First-principles data

YAuO2 (space group P63/mmc) (+1.5% uniaxial strain along [11-20]) was studied in DFT (PBEsol), where its calculated direct gap Eg,dir equals 2.621 eV.
Within DFT (PBEsol), cubic K₂SnBr₆ (space group Fm3̄m) is found to have a calculated direct gap Eg,dir of 1.037 eV.
KMgCuSe₂ (space group P2/c) (on the lattice of KMgCuS2) was studied in HLE16, where its calculated direct gap Eg,dir equals 3.641 eV.
Within hybrid DFT (HSE06), Sr2MgO2I2 (space group C2/m) (+2% biaxial strain in the (001) plane, other dimensions held) is found to have a calculated direct gap Eg,dir of 4.415 eV, a strain energy of 6.185 meV/atom and an average in-plane stress (σxx + σyy)/2 (tensile > 0) of 1.942 GPa.
C₆H₈N₈O₈ (space group C2/m) (at 4.5 GPa) was studied in GLLB-SC, where its calculated direct gap Eg,dir equals 1.635 eV.
CdHfSiO₅ (space group C2/c) was studied in DFT (PBEsol), where its calculated direct gap Eg,dir equals 2.923 eV.
B₂Al₃As₄Sb (space group Imm2) was studied in hybrid DFT (HSE06), where its calculated direct gap Eg,dir equals 0.890 eV.
Within HSE06+D3, C₁₄H₄Br₁₀ (space group P1̄) (at 2 GPa) is found to have a calculated direct gap Eg,dir of 3.674 eV and a hole effective mass (harmonic mean over directions) of 1.912 mₑ.
Within DD-r²SCANH, 2H-MoTe2 (space group P63/mmc) (+4.5% shear strain between [11-20] and [0001]) is found to have a calculated direct gap Eg,dir of 1.308 eV. When MoTe2 (P63/mmc) is measured, the smallest direct gap is 1.06 eV (roughly, as the A exciton's energy, at an unstated temperature, by spectroscopic ellipsometry, on exfoliated multilayer flakes).
ZnGa₂SnO₆ (space group R3) was studied in AM05, where its calculated direct gap Eg,dir equals 1.994 eV.
Within HSE06+D3(BJ), SrBi₂O₄ (space group C2/m) (at 2 GPa) is found to have a calculated direct gap Eg,dir of 3.708 eV.
Within DSH, InBiSe₂ (space group R3m) (+1% uniaxial strain along [1-100]) (remark: doubtful: the k-points may have missed a band edge, or a crossing of bands) is found to have a calculated direct gap Eg,dir of 0.594 eV.
Sn2PtS6 (space group P-3m1) was studied in rev-vdW-DF2, where its calculated direct gap Eg,dir equals 1.486 eV.
Cu₃TaS₃Te (space group R3m) (+2% uniaxial strain along [1-100]) was studied in SCAN, where its calculated direct gap Eg,dir equals 2.315 eV.
Within HSE06@PBE, CsYCl₂Br₂ (space group R3m) is found to have a calculated direct gap Eg,dir of 5.631 eV.
C₂H₆N₄Se₂ (space group P2₁/c) (+0.5% biaxial strain in the (001) plane) was studied in HSE06+D3(BJ), where its calculated direct gap Eg,dir equals 2.129 eV, its hole effective mass (harmonic mean over directions) equals 1.288 mₑ, its strain energy equals 0.062 meV/atom and its average in-plane stress (σxx + σyy)/2 (tensile > 0) equals 0.107 GPa.